{"formula": "K2CrO4", "sg": "Pnma", "xc": "HSE06", "theoretical Eg^dir [eV]": 4.67}
{"formula": "Fe2YbO4", "sg": "R-3m, no. 166", "xc": "HSE06+D3", "remark": "D3 may have made this false", "theoretical Eg^dir [eV]": 1.63, "observed": "Fe2YbO4 (rhombohedral layered RFe2O4, R-3m): smallest direct gap 1.4 eV (film, 300 K, optical absorption)"}
{"formula": "cubic BP", "xc": "r2SCANh", "theoretical Eg^dir [eV]": 4.19, "observed": "BP (F-43m): smallest direct gap 4.25 eV (film, photo- and electroreflectance)"}
{"formula": "Fe2BP3O12", "sg": "P63/m, no. 176", "case": "at the r2SCAN+U geometry", "xc": "r2SCAN0", "theoretical Eg^dir [eV]": 5.59}